First-principles data

1. Na4Ag2PSb in Amm2, Si substituting for Sb, 1 in 4: DFT-r2SCAN cell spin magnetic moment 1 μ_B, maximum local spin moment 0.247 μ_B
2. HfCaS3(100) slab in Pnma, 13.9 Å film: DFT-HSE06 average nearest-neighbor distance ⟨dNN⟩ 2.517 Å, height difference between the highest and lowest nuclei in the film 12.85 Å, shortest nearest-neighbor distance 2.346 Å
3. MgY3Pd2CuAl2 in Amm2, neutral Cu-on-Pd antisite, 36-atom cell, from the pure elements: rMS-RPBEl (remark: doubtful: it includes the strain energy of another functional's geometry) defect formation energy 1.35 eV
4. Ag3KTe2(110) slab in C2/m, 4.3 Å film: DFT-r2SCAN IP 4.63 eV
5. In2B5N7 in Cm, cadmium substitutional on indium (site 2 of 2), 25% Cd: LAK calculated HOMO-LUMO gap 0.000 eV
6. ZnCuPtTa(110) slab in F-43m, 17.4 Å film: DFT (LDA) DOS within ~0.2 eV of EF 0.573 states/eV per atom
7. Nb2MoVS8 in Pmm2, neutral S vacancy (next to 2 Mo and 1 Nb), 24-atom cell: r2SCAN+D3(BJ) mean outward NN displacement Δr around the defect 0.039 Å, displacement d_max of the most displaced host atom 0.164 Å
8. Zn2CaBa3N2Sb2 in Pm: optB88-vdW (remark: doubtful: it includes the strain energy of another functional's geometry) heat of formation -0.86 eV per atom
9. GaAl3N2P2 in Cm: PET-OMAD-S (machine-learned potential) heat of formation -0.62 eV per atom
10. CrWN2 in R3m, (11-20) surface, 7.1 Å film: MACE-MPA-0 (machine-learned potential) (remark: not the ground state) surface formation energy 1.66 J/m^2
11. wolframite-type TaGaO4(001) slab, 12.4 Å film: DFT (LDA) IP 7.02 eV
12. Ge5Si(100) slab in P21, 11.8 Å film, hydrogen-capped: HSE12 calculated minimum direct band gap 1.748 eV
13. Cd3ZnO4 in Cmmm, neutral O vacancy (next to 5 Cd and 1 Zn), 32-atom cell, from the pure elements: DFT-PBEsol defect formation energy 2.85 eV
14. Y5Sc4In4 in I4/m, (101) surface, 4.4 Å film: vdW-DF3-opt1 (remark: doubtful: it includes the strain energy of another functional's geometry) surface formation energy 1.33 J/m^2
15. SnLa2Se5(100) slab in Pbam, 4.0 Å film: DFT-HSE06 calculated minimum direct band gap 1.664 eV
16. Ba3LaFe2O9 in P-3m1, neutral Fe vacancy, 30-atom cell: DFT-r2SCAN (remark: doubtful) DOS within ~0.4 eV of EF 0.245 states/eV per atom, spin polarization near EF -82.11 %, cell spin magnetic moment 12 μ_B
17. L12 SnPd3: PET-OMat-S+D3(BJ) (machine-learned potential) heat of formation -0.57 eV per atom
18. Al3Pt5 in Pbam, gold substitutional on platinum (next to 5 Al and 7 Pt), 1 in 20: DFT-PBEsol DOS within ~0.4 eV of EF 0.312 states/eV per atom
19. AgScSr2Te4 in P2/m: DFT-PBEsol heat of formation -1.15 eV per atom
20. RhTa2Zr2 in I4/mmm: DFT-r2SCAN cell volume per atom 18.7 Å³/atom
21. IrSc2Mg, (110)-oriented film, about 9 Å thick (on the ordered crystal's own axes): mBEEF calculated energy band gap 0.00 eV
22. orthorhombic SiP2 in Pnma, 2D sheet, 3 layers: HISS calculated minimum direct band gap 2.386 eV, directionally averaged hole effective mass (harmonic mean) 0.747 m₀; vs lab value: bulk SiP2 (orthorhombic layered, Pnma): smallest direct gap 2.26 eV (polarisation-resolved reflectance contrast)
23. WBa3O6(010) slab in C2/m, 6.1 Å film: HSE12 calculated energy band gap 3.94 eV
24. 3C-Ag(311) slab, 8.6 Å film: DFT-r2SCAN E_vac − EF 4.17 eV; vs lab value: Ag (fcc, Fm-3m): work function 4.403 eV (UPS low-energy cutoff)
25. BaCaZn in I4mm, (110) surface, 13.6 Å film: r2SCAN+SOC surface formation energy 0.45 J/m^2
26. AlYC in Cmcm: HISS+SOC DOS within ~0.4 eV of EF 0.092 states/eV per atom
27. Nb2LiO4 in Pnnm, neutral oxygen vacancy (4-fold site), 28-atom cell: DFT-PBEsol DOS within ~0.4 eV of EF 0.491 states/eV per atom
28. La8Al2Ge in C2/m, (100) surface, 8.8 Å film: rMS-RPBEl (remark: doubtful: it includes the strain energy of another functional's geometry) surface formation energy 0.90 J/m^2
29. Zn4STe3 in Amm2, neutral tellurium interstitial, 32-atom cell, from the pure elements: r2SCAN+D4 (remark: doubtful: it includes the strain energy of another functional's geometry) defect formation energy 1.61 eV
30. ZnLiRbO2(100) slab in I-4m2, 3.5 Å film: DFT-PBEsol surface formation energy 0.52 J/m^2
31. HfNiP2 in P4/nmm, neutral phosphorus interstitial, 32-atom cell: PBEsol+DMFT largest persistent d-electron local moment in the paramagnet 0.030 μ_B, maximum instantaneous local moment of a d shell 0.960 μ_B
32. Sb2S3 in P21/c: rVV10 cell volume per atom 26.6 Å³/atom; vs lab value: Sb2S3 (Pnma): volume 24.30 Å³/atom (diffraction)